DFT results

Crystal & Space group & Case & Theory & Result & experimental value \\
\hline
monoclinic ordered WReTe0.5S0.5Se3 & Pm, no. 6 & - & r2SCAN+rVV10 & D_calc 9.096 g/cm³; mean nearest-neighbour distance 2.490 Å; a 5.739 Å; b-axis lattice constant 3.272 Å; lattice constant c 13.35 Å; cell angle beta (conventional cell) 90.53 deg & - \\
monoclinic Ti2HgI2Br2 & C2/m, no. 12 & - & r2SCAN & D_calc 5.427 g/cm³; mean nearest-neighbour distance 2.826 Å; a 19.12 Å; b-axis lattice constant 3.599 Å; lattice constant c 6.352 Å; cell angle beta (conventional cell) 96.34 deg & - \\
trigonal Li2TiN2 & P-3m1, no. 164 & - & r2SCAN & D_calc 3.397 g/cm³; mean nearest-neighbour distance 1.996 Å; a 3.070 Å; lattice constant c 5.376 Å; average of the 6 shortest interatomic distances from the Ti site 2.108 Å & - \\
trigonal CGeSi4 & P3m1, no. 156 & - & r2SCAN & D_calc 3.184 g/cm³; mean nearest-neighbour distance 2.137 Å; a 3.629 Å; lattice constant c 9.007 Å; average of the 4 shortest interatomic distances from the C site 2.102 Å & - \\
monoclinic ordered Cs0.5Rb0.5H2P & Pm, no. 6 & - & r2SCAN & D_calc 2.367 g/cm³; mean nearest-neighbour distance 1.851 Å; a 5.815 Å; b-axis lattice constant 4.628 Å; lattice constant c 7.463 Å; cell angle beta (conventional cell) 96.63 deg & - \\
monoclinic Ca2VNi2 & C2/m, no. 12 & - & PBEsol & D_calc 4.361 g/cm³; mean nearest-neighbour distance 2.621 Å; a 6.538 Å; b-axis lattice constant 9.224 Å; lattice constant c 3.922 Å; cell angle beta (conventional cell) 126.9 deg & - \\
trigonal CaAl2Ge2O8 & P-3, no. 147 & - & r2SCAN & D_calc 3.431 g/cm³; mean nearest-neighbour distance 1.783 Å; a 5.233 Å; lattice constant c 7.495 Å; average of the 6 shortest interatomic distances from the Ca site 2.413 Å & - \\
orthorhombic ordered AuTe0.5Se0.5 & Cmc21, no. 36 & - & PBEsol & D_calc 10.10 g/cm³; mean nearest-neighbour distance 2.584 Å; a 4.154 Å; b-axis lattice constant 11.53 Å; lattice constant c 8.242 Å; mean interatomic distance between selenium and its 4 nearest neighbouring atoms 2.708 Å & - \\
monoclinic ordered MgS0.25Se0.75 & Cm, no. 8 & - & r2SCAN & D_calc 2.999 g/cm³; mean nearest-neighbour distance 2.516 Å; a 15.26 Å; b-axis lattice constant 4.174 Å; lattice constant c 7.226 Å; cell angle beta (conventional cell) 118.2 deg & - \\
monoclinic Ti2Zr4N3 & Cm, no. 8 & - & r2SCAN & D_calc 6.290 g/cm³; mean nearest-neighbour distance 2.167 Å; a 5.434 Å; b-axis lattice constant 9.599 Å; lattice constant c 5.095 Å; cell angle beta (conventional cell) 92.91 deg & - \\
rhombohedral B3Al2As4Sb & R3m, no. 160 & - & r2SCAN & D_calc 4.630 g/cm³; mean nearest-neighbour distance 2.210 Å; a 3.701 Å; lattice constant c 46.06 Å; average of the 4 shortest interatomic distances from the B site 2.219 Å & - \\
monoclinic ordered In0.625Ga0.375N & Cm, no. 8 & - & r2SCAN & D_calc 6.682 g/cm³; mean nearest-neighbour distance 2.025 Å; a 22.31 Å; b-axis lattice constant 3.389 Å; lattice constant c 5.911 Å; cell angle beta (conventional cell) 95.23 deg & - \\
orthorhombic wolfram & Cccm, no. 66 & - & r2SCAN & D_calc 18.70 g/cm³; mean nearest-neighbour distance 2.692 Å; a 2.748 Å; b-axis lattice constant 5.141 Å; lattice constant c 13.86 Å; average of the 10 shortest interatomic distances from the W site 2.803 Å & W (Im-3m): density 19.25 g/cm³ (near STP) \\
orthorhombic Sr2MoH2 & Fmmm, no. 69 & - & r2SCAN & D_calc 3.814 g/cm³; mean nearest-neighbour distance 2.687 Å; mean interatomic distance between molybdenum and its 20 nearest neighbouring atoms 3.920 Å & - \\
hexagonal TiVB4 & P6/mmm, no. 191 & (2+2) SL & r2SCAN & D_calc 4.841 g/cm³; mean nearest-neighbour distance 1.930 Å; a 3.007 Å; lattice constant c 12.44 Å; mean interatomic distance between titanium and its 12 nearest neighbouring atoms 2.364 Å; mean interatomic distance between vanadium and its 12 nearest neighbouring atoms 2.298 Å & - \\
LaYCuZn & P4mm & - & r2SCAN & D_calc 6.328 g/cm³; mean nearest-neighbour distance 3.049 Å; a 3.577 Å; lattice constant c 7.315 Å; average of the 13 shortest interatomic distances from the Cu site 3.254 Å & - \\
cubic ScTiCo4 & F-43m, no. 216 & - & r2SCAN & D_calc 7.331 g/cm³; mean nearest-neighbour distance 2.495 Å; a 6.677 Å; average of the 16 shortest interatomic distances from the Ti site 2.799 Å & - \\
monoclinic Pd5Ge & C2/m, no. 12 & - & r2SCAN & D_calc 11.21 g/cm³; mean nearest-neighbour distance 2.531 Å; a 9.034 Å; b-axis lattice constant 4.260 Å; lattice constant c 5.403 Å; cell angle beta (conventional cell) 120.5 deg & - \\
trigonal K3ClBr2 & P-3m1, no. 164 & - & HSE06 & D_calc 2.453 g/cm³; mean nearest-neighbour distance 3.263 Å; a 4.636 Å; lattice constant c 11.37 Å; average of the 6 shortest interatomic distances from the K site 3.280 Å & - \\
triclinic Cu2CdGeSe2S2 & P1, no. 1 & - & r2SCAN & D_calc 5.171 g/cm³; mean nearest-neighbour distance 2.340 Å; a 5.544 Å; b-axis lattice constant 5.547 Å; lattice constant c 6.785 Å; mean interatomic distance between selenium and its 4 nearest neighbouring atoms 2.479 Å & - \\
cubic Fe2Ni & Fd-3m, no. 227 & - & PBEsol & D_calc 8.458 g/cm³; mean nearest-neighbour distance 2.409 Å; a 6.444 Å; average of the 16 shortest interatomic distances from the Ni site 2.701 Å & - \\
rhombohedral RbBiOTe & R3m, no. 160 & - & r2SCAN & D_calc 6.685 g/cm³; mean nearest-neighbour distance 2.783 Å; a 4.040 Å; lattice constant c 23.10 Å; average of the 3 shortest interatomic distances from the O site 2.572 Å & - \\
FeCo5Ge2 & I4/mmm & - & PBEsol & D_calc 9.351 g/cm³; mean nearest-neighbour distance 2.474 Å; a 5.096 Å; lattice constant c 6.781 Å; mean interatomic distance between iron and its 12 nearest neighbouring atoms 2.498 Å; mean interatomic distance between cobalt and its 12 nearest neighbouring atoms 2.498 Å & - \\
hexagonal HfMnGe & P-62m, no. 189 & - & r2SCAN & D_calc 10.23 g/cm³; mean nearest-neighbour distance 2.622 Å; lattice constant c 3.774 Å; mean interatomic distance between hafnium and its 15 nearest neighbouring atoms 3.084 Å & a = 6.699, c = 3.803 Å \\
Cs2LiSb & F-43m & - & HSE06 & D_calc 4.210 g/cm³; mean nearest-neighbour distance 3.697 Å; a 8.538 Å; average of the 8 shortest interatomic distances from the Cs site 3.697 Å & - \\
monoclinic ordered In0.25Ga0.25Al0.5Sb0.5As0.5 & Cm, no. 8 & - & HSE06 & D_calc 4.797 g/cm³; mean nearest-neighbour distance 2.539 Å; a 14.13 Å; b-axis lattice constant 4.265 Å; lattice constant c 7.366 Å; cell angle beta (conventional cell) 99.81 deg & - \\
orthorhombic Na3Ta2NbO9 & Cmmm, no. 65 & - & HSE06 & D_calc 6.054 g/cm³; mean nearest-neighbour distance 2.126 Å; a 5.569 Å; b-axis lattice constant 16.71 Å; lattice constant c 3.938 Å; average of the 12 shortest interatomic distances from the Na site 2.784 Å & - \\
CdBiP & C2 & - & r2SCAN & D_calc 6.941 g/cm³; mean nearest-neighbour distance 2.507 Å; a 4.822 Å; b-axis lattice constant 11.76 Å; lattice constant c 6.360 Å; cell angle beta (conventional cell) 110.8 deg & - \\
trigonal Cd4HgZnS6 & P3m1, no. 156 & - & HSE06 & D_calc 5.098 g/cm³; mean nearest-neighbour distance 2.499 Å; a 4.113 Å; lattice constant c 20.19 Å; average of the 4 shortest interatomic distances from the S site 2.521 Å & - \\
Cd2Mg5Se7 & R3m & - & PBEsol & D_calc 3.992 g/cm³; mean nearest-neighbour distance 2.579 Å; a 4.232 Å; lattice constant c 72.34 Å; average of the 4 shortest interatomic distances from the Se site 2.589 Å & - \\
orthorhombic W3Mn & Cmmm, no. 65 & - & r2SCAN & D_calc 16.63 g/cm³; mean nearest-neighbour distance 2.647 Å; a 3.168 Å; b-axis lattice constant 4.403 Å; lattice constant c 8.682 Å; average of the 14 shortest interatomic distances from the Mn site 2.846 Å & - \\
orthorhombic RbAuS & Cmcm, no. 63 & - & r2SCAN & D_calc 5.753 g/cm³; mean nearest-neighbour distance 2.671 Å; a 6.646 Å; b-axis lattice constant 8.150 Å; lattice constant c 6.704 Å; average of the 13 shortest interatomic distances from the Rb site 3.677 Å & a = 6.639, b = 8.119, c = 6.596 Å (diffraction, on the paper's own axes) \\